{"formula": "MgPtZn", "sg": "#6", "xc": "DFT (PBEsol)", "D(E) averaged from about 0.2 eV below to about 0.2 eV above EF [states/eV per atom]": 0.305, "Hill shear modulus [GPa]": 43.44, "VRH-averaged elastic modulus E [GPa]": 116.4, "ħω_p (directional average) [eV]": 6.183, "ρ × λ (directional average) [10⁻¹⁶ Ω m²]": 11.27, "ν (Hill average)": 0.340}
{"formula": "Mg2Hf4CN", "sg": "#164", "xc": "SCAN", "ΔEf [eV per atom]": -0.76}
{"formula": "Si2N2O", "sg": "#9", "xc": "MACE-MPA-0 (machine-learned potential)", "volume [Å³/atom]": 11.5, "measured": "Si2N2O (Cmc21): volume 11.76 Å³/atom (diffraction)"}
{"formula": "AlMo4", "sg": "#87", "xc": "DFT-LDA", "D(E) averaged from about 0.2 eV below to about 0.2 eV above EF [states/eV per atom]": 0.571}
{"formula": "HfSnS2Se2", "sg": "#8", "xc": "HSE06+D3(BJ)", "Hill shear modulus [GPa]": 24.95, "VRH-averaged elastic modulus E [GPa]": 62.20, "ν (Hill average)": 0.246}
{"formula": "Cd6S3Se2Te", "sg": "#156", "xc": "MACE-MPA-0 (machine-learned potential)", "volume [Å³/atom]": 29.3}
{"formula": "Y2TeSeH2", "sg": "#187", "xc": "r2SCAN meta-GGA", "ΔEf [eV per atom]": -1.50}
{"formula": "BeCu2SnSe3S", "sg": "P1", "xc": "HSE06 hybrid DFT", "volume [Å³/atom]": 20.9}
{"formula": "Sn2PbSi", "sg": "#156", "case": "at a pressure of 3 GPa", "xc": "BEEF-vdW", "computed energy band gap [eV]": 0.00}
{"formula": "ordered Ga0.5Al0.5BP2", "sg": "#38", "case": "-1% biaxial strain parallel to (001)", "xc": "PET-MAD-S 1.6 (machine-learned potential)", "lowest q = 0 optical phonon frequency ν_opt (minus sign if imaginary) [cm^-1]": 118.3}
{"formula": "CaTi2Ir2", "sg": "#139", "xc": "rMS-RPBEl", "volume [Å³/atom]": 19.5}
{"formula": "ordered Ga0.5Al0.5BN2", "sg": "#160", "case": "-0.5% biaxial strain parallel to (0001)", "xc": "r2SCAN meta-GGA", "lowest q = 0 optical phonon frequency ν_opt (minus sign if imaginary) [cm^-1]": 136.0, "directionally averaged lattice thermal conductivity κL at 300 K [W/(m·K)]": 27.01, "κ_lat ⊥ c at 300 K [W/(m·K)]": 31.37, "average κL at 300 K (isotopically pure) [W/(m·K)]": 27.86}